Calculated properties

Calculations on In2Ga3AsN4 (P1) with PBEsol yield a lattice constant a of 4.965 Å, a lattice constant b of 5.934 Å, a lattice constant c of 5.982 Å, a density of 6.420 g/cm³, a mean distance to the nearest neighbour of 2.049 Å and a shortest distance from As to its first shell of neighbours of 2.368 Å.
With r²SCAN, we obtain for RuCoNiSi6 (P3m1, trigonal) a volume of 13.4 Å³ per atom.
Calculations on CdCoO2 (R-3m) (+3.6% biaxial strain in the (0001) plane) with PBEsol yield a magnetic moment of 0.76 μB per atom.
With vdW-DF-C09, we obtain for Cu2ZnSnO4 (P4mm, tetragonal) (remark: doubtful: it relaxed to a cell whose proportions differ from the given one's by over 8%) a formation energy of -0.95 eV per atom.
Calculations on ilmenite CdSnO3 (R-3, rhombohedral) (under biaxial strain of -1% in the (0001) plane) with PBEsol yield a lattice constant a of 5.438 Å, a lattice constant c of 15.16 Å, a density of 7.161 g/cm³, a mean distance to the nearest neighbour of 2.086 Å, a shortest distance from O to its first shell of neighbours of 2.052 Å and a longest distance from O to its first shell of neighbours of 2.220 Å. Experiment gives unstrained CdSnO3 (ilmenite, R-3) a = 5.454, c = 14.968 Å. Experiment gives unstrained CdSnO3 (perovskite type, Pnma) a density of 7.615 g/cm³ (X-ray cell volume).
Calculations on SrAuAs (P63/mmc, hexagonal) with PET-OMat-S (machine-learned potential) yield a volume of 25.5 Å³ per atom.
Calculations on Ga4PAsSb2 (Ama2, orthorhombic) with LDA yield a volume of 24.1 Å³ per atom.
With r²SCAN, we obtain for Mn2FeO3 (P-3m1, trigonal) a magnetic moment of 0.00 μB per atom.
With HSE06, we obtain for wurtzite GaN a calculated band gap of 3.23 eV. In experiments on it, the band gap is 3.4 eV (wurtzite, optical).
With PBE+U, we obtain for Be15Gd6Pd8 (Fm-3m, cubic) a lattice constant a of 11.94 Å.
With PW91, we obtain for WSiC2 (P3m1) a volume of 11.9 Å³ per atom.
With r²SCAN, we obtain for Ti (Im-3m) a volume of 17.9 Å³ per atom. When Ti (Im-3m) is measured, the volume is 17.68 Å³/atom (298 K, diffraction).
With PBEsol, we obtain for CrMoO6 (Imma, orthorhombic) (pressurized to 4.5 GPa) a volume of 12.8 Å³ per atom.
With PBE, we obtain for Ca2ScTaO6 (Pmm2, orthorhombic) a density of 4.930 g/cm³, a mean distance to the nearest neighbour of 2.030 Å, a lattice constant a of 3.994 Å, a lattice constant b of 8.060 Å, a lattice constant c of 4.207 Å and a mean distance from the Ca site to its 12 nearest neighbours of 2.874 Å.
Calculations on TiRh (P-6m2, hexagonal) (using the TiCo cell parameters) with WC yield a density of states within about 0.2 eV of the Fermi level of 1.071 states/eV per atom and a mean Fermi velocity of 3.097 10⁵ m/s.
With PBEsol, we obtain for InGa4AsSb4 (R3m) (+1% biaxial strain in the (0001) plane) a lattice constant a of 4.362 Å, a lattice constant c of 52.77 Å, a density of 5.474 g/cm³, a mean distance to the nearest neighbour of 2.637 Å, a shortest distance from As to its first shell of neighbours of 2.606 Å and a longest distance from As to its first shell of neighbours of 2.633 Å.
Calculations on rock-salt ScN (Fm-3m, cubic) with PET-OMAD-S (machine-learned potential) (remark: without LO-TO splitting) yield a highest zone-center phonon of 340 cm⁻¹. Experimentally, ScN (Fm-3m) has a highest zone-centre phonon of 340.7 cm⁻¹ (film, spectroscopic ellipsometry).
Calculations on LiTaRu2 (Fm-3m, cubic) with r²SCAN yield a volume of 14.1 Å³ per atom.
Calculations on MoVC2 (Pmma) (+1.5% biaxial strain in the (010) plane, other dimensions held) with vdW-DF-cx yield a density of states within about 0.2 eV of the Fermi level of 0.627 states/eV per atom.
With PBEsol, we obtain for B1 AgCl (under biaxial strain of -3% in the (110) plane) (remark: without LO-TO splitting) a highest zone-center phonon of 160 cm⁻¹. In experiments on unstrained AgCl (Fm-3m), the highest zone-centre phonon is 105 cm⁻¹ (290 K, far-infrared reflection).
With PBE, we obtain for CoCu5Sn6 (P-3m1, trigonal) (under uniaxial strain of +2% in the [1-100] direction) a mean transverse strain of -0.697 %.
Calculations on Ga3AlN3Sb (P3m1, trigonal) with MACE-MPA-0 (machine-learned potential) (remark: doubtful: it relaxed to a cell whose proportions differ from the given one's by over 8%) yield an elastic constant C44 of 27.98 GPa, a Poisson's ratio (Hill average) of 0.321, a longitudinal speed of sound in a polycrystal of 5.106 km/s, a transverse speed of sound in a polycrystal of 2.619 km/s and an elastic Debye temperature of 356.8 K.
With CHGNet 0.3.0 (machine-learned potential), we obtain for Nb2C (P-3m1) a volume of 14.4 Å³ per atom.
With PBEsol, we obtain for a sheet of TlI (in-plane strain: +4.5%, biaxial) an ionization energy of 5.50 eV.